First-principles data

Task: estimate the PET-MAD-S 1.6 (machine-learned potential) result for Hg5S3Se2 (space group No. 160).
Answer: bulk modulus B 50 GPa

Task: estimate the PBEsol result for PtAg5 (space group No. 189).
Answer: bulk modulus B 140 GPa

Q: What does SevenNet-0 (machine-learned potential) give for ScCu2NiB (space group No. 123)?
A: The bulk modulus B is 166 GPa.

Q: What does SevenNet-0+D3(BJ) (machine-learned potential) give for LiGaSn2O6 (space group R3)?
A: The bulk modulus B is 143 GPa.

Q: What does HSE06 give for Zn2Hf2SO5 (space group P1)?
A: The bulk modulus B is 171 GPa.

Task: estimate the PBEsol result for ZrNbZn6 (space group No. 123).
Answer: bulk modulus B 123 GPa

Task: estimate the PBEsol result for Ga4PN2Sb (space group No. 6) (remark: doubtful: it relaxed to a cell whose proportions differ from the given one's by over 8%).
Answer: bulk modulus B 98 GPa

Task: estimate the r2SCAN result for MnHgCl2 (space group No. 12).
Answer: bulk modulus B 13 GPa

Q: What does SevenNet-0 (machine-learned potential) give for Pb6HgSe7 (space group No. 139)?
A: The bulk modulus B is 39 GPa.

Q: What does PBEsol give for CaMgAuAl (space group Cmc21)?
A: The bulk modulus B is 59 GPa.

Q: What does PBEsol give for NbZr3C2N2 (space group Cmmm)?
A: The bulk modulus B is 273 GPa.

Q: What does r2SCAN give for MgNiAl2 (space group No. 63)?
A: The bulk modulus B is 95 GPa.

Q: What does PET-OMat-S (machine-learned potential) give for TiPt2Ag (space group No. 139)?
A: The bulk modulus B is 196 GPa.

Task: estimate the PBEsol result for Sr4PbO5 (space group No. 79).
Answer: bulk modulus B 90 GPa

Task: estimate the PET-OMAD-S (machine-learned potential) result for NaCl-type SnSe.
Answer: bulk modulus B 57 GPa
Experiment gives SnSe (alpha-SnSe, GeS type, orthorhombic Pnma) a bulk modulus of 31.1 GPa (synchrotron powder XRD in DAC).

Q: What does SevenNet-0 (machine-learned potential) give for LuCoSi (space group No. 129)?
A: The bulk modulus B is 90 GPa.

Task: estimate the HISS result for SrMg5 (space group No. 191).
Answer: bulk modulus B 30 GPa

Task: estimate the SG4 result for K3SeO4H (space group No. 215).
Answer: bulk modulus B 24 GPa

Task: estimate the CAM-B3LYP result for SrGaAlS4 (space group No. 125).
Answer: bulk modulus B 37 GPa

Task: estimate the PET-OMat-S (machine-learned potential) result for Rh3Zn2Sb (space group No. 164).
Answer: bulk modulus B 160 GPa

Q: What does PBEsol give for In2Al3P5 (space group No. 160)?
A: The bulk modulus B is 78 GPa.

Task: estimate the r2SCAN result for Ag2CuIn (space group No. 123).
Answer: bulk modulus B 99 GPa

Task: estimate the PBEsol result for In4Al2As3Sb3 (space group No. 156).
Answer: bulk modulus B 51 GPa

Task: estimate the HSE06 result for Gd3RbNa2S6 (space group No. 12).
Answer: bulk modulus B 44 GPa

Q: What does MACE-MPA-0 (machine-learned potential) give for Y2PtAl3 (space group No. 166)?
A: The bulk modulus B is 93 GPa.

Q: What does LDA give for Ca4BiSe2I (space group No. 139)?
A: The bulk modulus B is 44 GPa.

Q: What does SevenNet-0 (machine-learned potential) give for IrAu3 (space group Pm-3m)?
A: The bulk modulus B is 164 GPa.

Task: estimate the MACE-MPA-0 (machine-learned potential) result for Mg2Cd3S4Te (space group No. 160).
Answer: bulk modulus B 46 GPa

Task: estimate the PBEsol result for Zr2Sn (space group No. 194).
Answer: bulk modulus B 117 GPa

Task: estimate the SevenNet-0 (machine-learned potential) result for K2RhO2F (space group No. 164).
Answer: bulk modulus B 72 GPa

Task: estimate the PET-OMAD-S (machine-learned potential) result for SnSiGe2 (space group No. 115).
Answer: bulk modulus B 60 GPa

Q: What does PBEsol give for Li6SbO5I (space group No. 216)?
A: The bulk modulus B is 54 GPa.